DFT results

With r2SCAN+rVV10, we obtain for monoclinic Rb₃Pt₂Sc₃S₁₀ in Cm a V/N of 25 A^3/atom.
With r²SCAN, we obtain for LiPt2 in Fd-3m a V/N of 17 A^3/atom. Measurements on it find a volume of 18.29 Å³/atom (diffraction).
With r²SCAN, we obtain for hexagonal TaAuZn in P6₃/mmc a V/N of 16 A^3/atom.
With HSE06, we obtain for VBr3 in P-1 a V/N of 32 A^3/atom.
With PBE, we obtain for orthorhombic LTON (LaTiO₂N) in Ima2 (no spin) a V/N of 13 A^3/atom.
Calculations on monoclinic Th₄Ni₃Ir in P2₁/m (no spin) with r²SCAN yield a V/N of 22 A^3/atom.
Calculations on trigonal caesium silver antimony iodide (Cs₂AgSbI₆) in P-3m1 with r2SCAN+rVV10 yield a V/N of 42 A^3/atom.
With r²SCAN, we obtain for LaFeH7 in R3m a V/N of 8 A^3/atom.
With r²SCAN, we obtain for trigonal Ce₂AsO₂ in P-3m1 a V/N of 19 A^3/atom.
With r2SCAN+rVV10, we obtain for tetragonal bismuth oxyselenide (Bi₂O₂Se) in I4/mmm a V/N of 18 A^3/atom. In the lab, it shows a volume of 18.49 Å³/atom (diffraction).
With vdW-DF3-opt2, we obtain for monoclinic GeAs₂Te₄ in C2/m a V/N of 28 A^3/atom.
Calculations on Ca₃In₂Si₃O₁₂ garnet with HSE06 yield a V/N of 12 A^3/atom. In experiments on Ca3In2Si3O12 (Ia-3d), the volume is 11.74 Å³/atom (diffraction).
Calculations on AgHTeO3 in P21 with r2SCANh yield a V/N of 14 A^3/atom.
Calculations on tetragonal LuAgF₄ in P4/nbm with r²SCAN yield a V/N of 14 A^3/atom.
With r²SCAN, we obtain for hexagonal TaV₆Sn₂Ge₄ in P6/mmm a V/N of 16 A^3/atom.
Calculations on trigonal BaRu₂O₆ in P-31m with HSE06 yield a V/N of 15 A^3/atom.
Calculations on hexagonal ZrBeSi in P-6m2 with PBE yield a V/N of 15 A^3/atom.
With r²SCAN, we obtain for KRh(CN)2 in Amm2 a V/N of 17 A^3/atom.
Calculations on monoclinic MnCrO₂(OH)₂ in Pc with r2SCAN+U yield a V/N of 8 A^3/atom.
Calculations on SiO2 in Fd-3m with PBE yield a V/N of 17 A^3/atom. In the lab, SiO2 (Fd-3m) shows a volume of 15.04 Å³/atom (diffraction).
Calculations on LuSBr in Pmmn with r2SCAN+D4 yield a V/N of 28 A^3/atom.
With r2SCAN+rVV10, we obtain for orthorhombic K₆BiH₂Br in Pmn2₁ a V/N of 31 A^3/atom.
With r²SCAN, we obtain for K2LaIO6 in Fm-3m a V/N of 15 A^3/atom.
With r2SCAN+rVV10, we obtain for rhombohedral Ge₄As₂Te₇ in R-3m a V/N of 27 A^3/atom.
Calculations on orthorhombic sodium bismuth disulfide (NaBiS₂) in Fdd2 with HSE06+D3 yield a V/N of 22 A^3/atom.
Calculations on MoCo3 in R-3m with r²SCAN yield a V/N of 11 A^3/atom. In the lab, MoCo3 (P63/mmc) shows a volume of 11.69 Å³/atom (diffraction).
Calculations on cubic Ti₆Ni₁₆Si₇ in Fm-3m with r²SCAN yield a V/N of 12 A^3/atom.
With r²SCAN, we obtain for triclinic Ba₃Pt₃F₁₆ in P-1 a V/N of 15 A^3/atom.
With r2SCAN+D4, we obtain for BiRhS in P213 a V/N of 19 A^3/atom.
With r2SCAN+rVV10, we obtain for Ba5P4 in Cmce a V/N of 32 A^3/atom. Experimentally, Ba5P4 (Pnma) has a volume of 32.10 Å³/atom (diffraction).
With r²SCAN, we obtain for orthorhombic Sr₂BeCrN₄ in Cmc2₁ a V/N of 13 A^3/atom.
With PBE, we obtain for hexagonal NaBeSb in P6₃/mmc a V/N of 23 A^3/atom. Measurements on it find a volume of 23.10 Å³/atom (diffraction).